Computed values

Experimentally, Hg6Si2O7 (C2/m) has a = 11.755, b = 7.678, c = 5.991 Å (single crystal, single-crystal X-ray diffraction, on the paper's own axes). Experimentally, unstrained Hg6Si2O7 (edgarbaileyite, C2/m) has a density of 9.13 g/cm³ (X-ray density). According to PBE+D3(BJ), Hg6Si2O7 (space group No. 12) (-1.6% uniaxial strain along [100]) has a lattice constant a of 11.74 Å, a cell parameter along the b axis of 7.680 Å, a lattice parameter c of 6.079 Å, a theoretical density of 8.829 g/cm^3, an average nearest-neighbor distance ⟨dNN⟩ of 1.851 Å and a minimum distance from Si to its nearest neighbors of 1.623 Å. At the PBEsol level, defect chalcopyrite cadmium gallium telluride shows a calculated minimum direct energy gap of 1.127 eV. According to LDA, BiVSe4 (bismuth vanadium selenide) (space group No. 187) (remark: doubtful: the cell isn't fully relaxed) has a total magnetic moment per atom of 0.00 μ_B/atom. At the PBE level, the Ag-Cu-Sn compound Ag5CuSn2 (space group No. 6) (-3.6% uniaxial strain along [001]) shows a maximum distance from Ag to its first-shell neighbors of 3.118 Å and an average strain perpendicular to the loading direction of 1.293 %. At the SevenNet-l3i5 (machine-learned potential) level, AlPb2TaO6 (space group Amm2) shows an average volume per atom of 12.6 Å³/atom. At the r2SCAN level, AgCoAsCl (space group No. 160) shows a calculated minimum direct energy gap of 0.949 eV. At the WC level, Cu5FBr4 (space group No. 139) (at 3 GPa) shows an average volume per atom of 17.5 Å³/atom. According to HSE06, Fe2Si3 (iron silicide) (space group No. 116) has a calculated Eg of 0.89 eV. Experimentally, Ta2O5 (phase not stated) has a band gap of 4.0 eV (n-type). According to PBE, Ta2O5 (space group Cmmm) (+1% biaxial strain in the (100) plane, other dimensions held) has a calculated Eg of 2.22 eV. According to PET-MAD-S 1.6+D3(BJ) (machine-learned potential), LiYPCl (space group No. 160) (+1.5% biaxial strain in the (0001) plane) has an E_strained − E_unstrained of 3.317 meV atom⁻¹ and a mean in-plane stress σ∥ (positive = tensile) of 1.570 GPa. According to PBE, GeBi3SbTe7 (space group No. 156) (at 2 GPa) has a calculated minimum direct energy gap of 0.251 eV. According to PBEsol, Y2ScInN4 (yttrium scandium indium nitride) (space group No. 160) (-1.2% biaxial strain in the (11-20) plane) has a calculated minimum direct energy gap of 1.401 eV. According to MEAM (force field), the Co-Cu compound CoCu (space group No. 156) (-0.5% biaxial strain in the (0001) plane) has an average volume per atom of 11.5 Å³/atom. When unstrained NaO4I (I41/a) is measured, the volume is 14.18 Å³/atom (diffraction). According to LDA, NaO4I (space group No. 88) (+1.2% uniaxial strain along [110]) has an average volume per atom of 12.9 Å³/atom. At the PBE level, HfZrN2 (hafnium zirconium nitride) (space group No. 187) (+1% uniaxial strain along [1-100]) (remark: doubtful) shows a ⟨vF⟩ of 4.587 10⁵ m/s. According to HSE06, Mg2ZnO3 (magnesium zinc oxide) (space group No. 186) (remark: doubtful: it includes the strain energy of another functional's geometry) has a ΔE relative to the P3m1 ordered structure (17% unlike pairs) of -2.216 meV atom⁻¹. At the PBEsol level, L21 VCo2Al shows an average volume per atom of 11.5 Å³/atom. According to LDA, GeF2 (space group Pnma) (-1.5% biaxial strain in the (010) plane) has an E_strained − E_unstrained of 0.964 meV atom⁻¹ and a mean in-plane stress σ∥ (positive = tensile) of -0.765 GPa. As measured, unstrained NaTaO3 (phase not stated) has a band gap of 4.0 eV (powder, NiO-loaded photocatalyst). According to LDA, cubic perovskite sodium tantalate (+2% biaxial strain in the (001) plane) has a calculated Eg of 2.10 eV. As measured, FeB (Pnma) has a = 5.493 Å (polycrystal, XRD, on the paper's own axes). As measured, unstrained FeB (Pnma) has a density of 6.75 g/cm³. According to PBE, B27 iron monoboride (-0.75% biaxial strain in the (001) plane) has a lattice constant a of 5.403 Å, a cell parameter along the b axis of 2.925 Å, a lattice parameter c of 4.029 Å, a theoretical density of 6.953 g/cm^3, an average nearest-neighbor distance ⟨dNN⟩ of 1.960 Å and a minimum distance from Fe to its nearest neighbors of 2.135 Å. According to PBE, ScNbGe2 (scandium niobium germanide) (space group No. 31) has a formation enthalpy of -0.59 eV per atom. According to PBE, Au4NF (space group No. 215) has a calculated Eg of 0.00 eV. According to r2SCAN, Na2OsSe4 (sodium osmium selenide) (space group No. 189) has a calculated Eg of 0.00 eV. At the MS2 level, Be2InN2Cl (space group No. 187) shows an electron effective mass of 0.29 m_e.